DFT results

rhombohedral Sb<sub>2</sub>Se<sub>3</sub> in R-3m, 2D slab, layer count 2 | r2SCAN+D4 | IP: 5.37 eV [observed: Sb2Se3 (orthorhombic, Pbnm setting, Pnma): ionisation energy = 5.13 eV ((100) face, XPS valence band edge and secondary electron cut-off)]
Ga<sub>2</sub>AlP<sub>3</sub> in P3m1, (11-20) face, 3.9-Å-thick slab | HSE06@PBE | IP: 6.19 eV
zinc-blende Si<sub>0.5</sub>Ge<sub>0.5</sub> in F-43m, (110) face, H-terminated 5.9 Å slab | DFT (PBEsol) | IP: 4.68 eV
GeSi5 in P3m1, (11-20) surface, 7.8 Å film, hydrogen-capped | DFT (PBEsol) | IP: 4.67 eV
InGa<sub>2</sub>As<sub>3</sub> in Imm2, (010) face, 18.7-Å-thick slab | DFT (PBE) | IP: 4.86 eV
zinc-blende HgTe, (110) face, 11.5-Å-thick slab | hybrid DFT (HSE06) | IP: 5.29 eV [observed: HgTe (F-43m): ionisation energy = 5.5 eV (photoelectric threshold)]
Sc<sub>2</sub>InN<sub>3</sub> in P-3m1, (10-10) face, 8.4-Å-thick slab | hybrid DFT (HSE06) | IP: 4.01 eV
Pb5S3Te2 in R-3m, (11-20) surface, 8.6 Å film | DFT (PBEsol) | IP: 4.72 eV